{"compound": "Li2FeSe3", "space_group": "Cm", "method": "DFT-PBEsol", "enthalpy of formation [eV per atom]": -0.57}
{"compound": "MnBO3", "space_group": "R-3c", "method": "PW91", "N(E) within ~0.2 eV of E_F [states/eV per atom]": 0.253, "spin polarization ratio near the Fermi energy [%]": 100, "largest local spin magnetic moment μ_spin [Bohr magnetons]": 3.714}
{"compound": "TlGaSSe", "system": "2D form", "method": "DFT-PBEsol", "computed E_g [eV]": 1.43}
{"compound": "wurtzite AlSb", "system": "-1.5% biaxial strain in the (0001) plane", "method": "DFT-PBE", "volume [Å^3/atom]": 29.4, "measured": "unstrained AlSb (F-43m): volume = 28.86 Å³/atom (diffraction)"}
{"compound": "Sn3Ge2", "space_group": "P4/mbm", "system": "+1% uniaxial strain along [110]", "method": "DFT-PBE", "N(E) within ~0.2 eV of E_F [states/eV per atom]": 0.494}
{"compound": "Sn2Ge5Si", "space_group": "Fmm2", "method": "GFN1-xTB (tight binding)", "total energy with respect to the I-4-ordered phase [meV per atom]": 17.88}
{"compound": "Na4Li2VO5", "space_group": "Cmcm", "method": "PBE+U", "largest local spin magnetic moment μ_spin [Bohr magnetons]": 1.010}
{"compound": "AgSn2", "space_group": "Fm-3m", "method": "DFT (LDA)", "remark": "doubtful", "N(E) within ~0.2 eV of E_F [states/eV per atom]": 0.518, "average Fermi velocity [10⁵ m/s]": 10.36}
{"compound": "Ga2AlN3", "space_group": "P63mc", "method": "DFT-PBE", "relative energy vs. the P3m1 ordering with 17% heteroatomic pairs [meV per atom]": 0.872}
{"compound": "rock-salt RbH", "space_group": "Fm-3m", "method": "PET-OMAD-S (machine-learned potential)", "volume [Å^3/atom]": 26.1, "measured": "volume = 27.35 Å³/atom (298 K, diffraction)"}
{"compound": "PtCo3SnS2", "space_group": "R-3m", "system": "+0.8% uniaxial strain along [0001]", "method": "DFT-PBEsol", "magnetization M [μB per atom]": 0.38}
{"compound": "Te", "space_group": "Pm-3m", "method": "DFT-PBEsol", "N(E) within ~0.2 eV of E_F [states/eV per atom]": 0.547, "average Fermi velocity [10⁵ m/s]": 16.11}
{"compound": "TiO2", "space_group": "P42/nmc", "method": "DFT-PBEsol", "density [g/cm^3]": 4.574, "avg. NN distance r_NN [Å]": 1.886, "cell parameter a [Å]": 3.361, "cell parameter along the c axis [Å]": 5.132, "minimum nearest-neighbour distance for Ti [Å]": 1.886, "measured": "TiO2 (rutile, P42/mnm): density = 4.26 g/cm³ (white pigment)"}
{"compound": "Fe3Co2Ni", "space_group": "P4/mmm", "method": "PET-OMat-S (machine-learned potential)", "elastic tensor component C44 [GPa]": 105.4, "Poisson's ratio ν_H in the Hill approximation": 0.397}
{"compound": "FeSe", "system": "2D form, +1% biaxial strain in its plane", "method": "DFT-PBEsol", "remark": "doubtful; without LO-TO splitting", "highest phonon wavenumber at q = 0 (without LO–TO splitting) [cm⁻¹]": 341}
{"compound": "Rb3VTi7O17", "space_group": "Cm", "method": "PBE+U", "cell parameter a [Å]": 16.25, "b lattice parameter [Å]": 3.867, "cell parameter along the c axis [Å]": 12.16, "lattice angle β of the conventional cell [degrees]": 96.10}